Computed values

monoclinic CuAs3O8 (C2/m)
functional: HSEsol
calculated largest eigenvalue gap in the neighborhood of the Fermi level: 0.986 eV
calculated highest occupied to lowest unoccupied eigenvalue gap: 0.986 eV

rhombohedral LiGaMn2O6 (R3), neutral O vacancy (site 1 of 2), 40-atom simulation cell
functional: GAM
calculated largest eigenvalue gap in the neighborhood of the Fermi level: 0.298 eV
calculated highest occupied to lowest unoccupied eigenvalue gap: 0.000 eV

tetragonal AgAl3As2Se2 (P-4m2), S-for-Se substitution, site fraction 1/8
functional: DFT (LDA)
calculated largest eigenvalue gap in the neighborhood of the Fermi level: 0.958 eV
calculated highest occupied to lowest unoccupied eigenvalue gap: 0.958 eV

trigonal CdGeTeO6 (P312), neutral O vacancy, 27-atom simulation cell
functional: r2SCAN0
calculated largest eigenvalue gap in the neighborhood of the Fermi level: 3.900 eV
calculated highest occupied to lowest unoccupied eigenvalue gap: 3.900 eV

trigonal Cd3SSe2 (P31m), N-for-Se substitution (site 2 of 2), doped with 8.33% nitrogen
functional: hybrid DFT (HSE06)
calculated largest eigenvalue gap in the neighborhood of the Fermi level: 1.549 eV
calculated highest occupied to lowest unoccupied eigenvalue gap: 0.000 eV

CNAS (Ca3Al3Si2NbO14), Ga-for-Al substitution, site fraction 1/6
functional: DFT (r2SCAN)
calculated largest eigenvalue gap in the neighborhood of the Fermi level: 4.419 eV
calculated highest occupied to lowest unoccupied eigenvalue gap: 4.419 eV

orthorhombic SrBi2S4 (Cmcm)
functional: DD-RSH-CAM
calculated largest eigenvalue gap in the neighborhood of the Fermi level: 1.552 eV
calculated highest occupied to lowest unoccupied eigenvalue gap: 1.552 eV

B-V2O5 (C2/c), Co-for-vanadium substitution, site fraction 1/8
functional: B3PW91
calculated largest eigenvalue gap in the neighborhood of the Fermi level: 2.203 eV
calculated highest occupied to lowest unoccupied eigenvalue gap: 2.203 eV
total spin moment per cell: 2 μB
largest atomic spin magnetic moment: 1.003 μB
experiment: undoped V2O5 (layered bulk V2O5, Pmmn): optical gap = 2.35 eV (optical measurement from earlier literature)

triclinic Cd6S5Se (P1), As-for-S substitution (site 2 of 3), site fraction 1/15
functional: RS-DDH
remark: doubtful
calculated largest eigenvalue gap in the neighborhood of the Fermi level: 1.038 eV

Al6P5Sb (C2)
functional: hybrid DFT (HSE06)
calculated largest eigenvalue gap in the neighborhood of the Fermi level: 1.772 eV
calculated highest occupied to lowest unoccupied eigenvalue gap: 1.772 eV

rhombohedral ZnInPS (R3m), Cd-for-Zn substitution, site fraction 1/7
functional: hybrid DFT (HSE06)
calculated largest eigenvalue gap in the neighborhood of the Fermi level: 1.690 eV
calculated highest occupied to lowest unoccupied eigenvalue gap: 1.690 eV

monoclinic InAl5N3As3 (Cm), neutral N vacancy (next to 4 Al), 36-atom simulation cell
functional: hybrid DFT (HSE06)
calculated largest eigenvalue gap in the neighborhood of the Fermi level: 0.383 eV
calculated highest occupied to lowest unoccupied eigenvalue gap: 0.000 eV

trigonal ordered In0.5Ga0.5Se0.75Te0.25 (P3m1), neutral Te vacancy (site 1 of 2), 48-atom simulation cell
functional: HSE06+D3(BJ)
calculated largest eigenvalue gap in the neighborhood of the Fermi level: 0.605 eV
calculated highest occupied to lowest unoccupied eigenvalue gap: 0.605 eV

monoclinic AgGeAsO5 (C2/c), neutral Ge vacancy, 32-atom simulation cell
functional: DD-RSH-CAM
remark: doubtful
calculated largest eigenvalue gap in the neighborhood of the Fermi level: 3.441 eV

orthorhombic BaYCuS3 (Cmcm), Pb-for-Cu substitution, site fraction 1/6
functional: DFT-PBEsol
calculated largest eigenvalue gap in the neighborhood of the Fermi level: 0.966 eV
calculated highest occupied to lowest unoccupied eigenvalue gap: 0.000 eV

CrOF3 (P41), Mn substituting for Cr, 1 in 8
functional: r2SCAN0
calculated largest eigenvalue gap in the neighborhood of the Fermi level: 4.290 eV
calculated highest occupied to lowest unoccupied eigenvalue gap: 4.290 eV
total spin moment per cell: 9 μB
largest atomic spin magnetic moment: 2.668 μB